DFT results

compound, space group, system, theory, remark, top zone-centre optical mode [cm-1], experimental value
hexagonal Pb2Zr2P3Cl3, P-6m2, -, PBE, without LO-TO splitting, 315, -
chalcopyrite-type ZnSnSb2, -, -0.8% axial strain in the [001] direction, PBEsol, without LO-TO splitting, 202, -
rhombohedral TlBiTe2, R-3m, -, LDA, without LO-TO splitting, 113, -
HgTe, P3221, "+1% biaxial strain in the (0001) plane, other dimensions held", r2SCAN, without LO-TO splitting, 178, "HgTe (zinc blende, F-43m): highest zone-centre phonon = 116 cm⁻¹ (film, 1.5 K, resonant Raman scattering)"
rhombohedral HgZnSe2, R3m, -, PBEsol, without LO-TO splitting, 210, -
trigonal Cd4Mg2S3Se3, P3m1, -, MACE-MPA-0 (machine-learned potential), without LO-TO splitting, 299, -
w-InN, -, (0001) in-plane biaxial strain of +1.5%, TPSS, without LO-TO splitting, 536, "InN (F-43m): highest zone-centre phonon = 457 cm⁻¹ (film, Raman scattering)"
MoS2, -, sheet, LDA, without LO-TO splitting, 478, -
hexagonal NbC, P-6m2, constrained to the NbN lattice, PET-OMAD-S (machine-learned potential), without LO-TO splitting, 547, "unstrained NbC (Fm-3m): zone-centre TO phonon = 17 THz (zone-centre optical mode, TO and LO not distinguished)"
hexagonal Ta2RuN3, P-6, -, PET-OMat-S (machine-learned potential), without LO-TO splitting, 717, -
B2 WMo, Pm-3m, -, MS2, without LO-TO splitting, 192, -
Li5GaN2Te, P4/mmm, -, PET-OMat-S (machine-learned potential), without LO-TO splitting, 808, -
monoclinic MgNb2O6, P2/c, -, SevenNet-0+D3(BJ) (machine-learned potential), without LO-TO splitting, 898, "MgNb2O6 (Pbcn): highest zone-centre phonon = 906.8 cm⁻¹ (powder, doped, Raman)"
tetragonal Mg2CdZnSe4, P4mm, -, MACE-MPA-0 (machine-learned potential), without LO-TO splitting, 227, -
tetragonal TaCrN2, P4/mmm, -, PET-OMat-S (machine-learned potential), without LO-TO splitting, 491, -
trigonal MgZn2O3, P-3m1, under 9 GPa, PBE+D4, without LO-TO splitting, 589, -
tetragonal ZrVC2, P4/mmm, -, PET-OMat-S (machine-learned potential), without LO-TO splitting, 698, -
orthorhombic SiGe, Pmma, (100) in-plane biaxial strain of +1.2%, GFN1-xTB (tight binding), without LO-TO splitting, 426, "Si0.5Ge0.5 (diamond-type random alloy, Fd-3m): highest zone-centre phonon = 490 cm⁻¹ (film, 300 K, Raman scattering)"
cubic ZrRh, Pm-3m, -, r2SCAN, without LO-TO splitting, 160, -
W3MoO12, P4, -, PET-OMAD-S (machine-learned potential), without LO-TO splitting, 1039, -
PbBrI, -, sheet, PBEsol, without LO-TO splitting, 133, -
ZrSn2N4, Pm, -, PET-MAD-S 1.6 (machine-learned potential), without LO-TO splitting, 811, -
orthorhombic GaAlBP3, C222_1, -, MACE-MPA-0 (machine-learned potential), without LO-TO splitting, 481, -
PbSe, -, "sheet, -1% uniaxial strain in its plane, at right angles to a shortest lattice vector", PET-OMat-S (machine-learned potential), without LO-TO splitting, 163, -